Q: What does DFT-r2SCAN give for Zr7N6 (R-3)?
A: The cell volume per atom is 13.0 Å3/atom.

In the lab, FeNi (P4/mmm) shows a volume of 11.49 Å³/atom (diffraction).
Q: What does DFT-r2SCAN give for L10 FeNi (P4/mmm)?
A: The cell volume per atom is 11.1 Å3/atom.

Q: What does DFT-r2SCAN give for ScGeO (P4/nmm, no. 129)?
A: The cell volume per atom is 15.6 Å3/atom.

Task: estimate the r2SCAN+U result for V2Si4O11 (P1).
Answer: cell volume per atom 13.0 Å3/atom

Task: estimate the r2SCAN+rVV10 result for LaKSe₂ (R-3m, no. 166).
Answer: cell volume per atom 31.8 Å3/atom

Q: What does DFT-r2SCAN give for FeBe2Al4 (Cmcm)?
A: The cell volume per atom is 12.9 Å3/atom.

Q: What does r2SCAN+U+rVV10 give for NiSrO₃ (C2/c, no. 15)?
A: The cell volume per atom is 11.4 Å3/atom.

Task: estimate the DFT-r2SCAN result for BeCr₃N (Cmcm, no. 63).
Answer: cell volume per atom 10.2 Å3/atom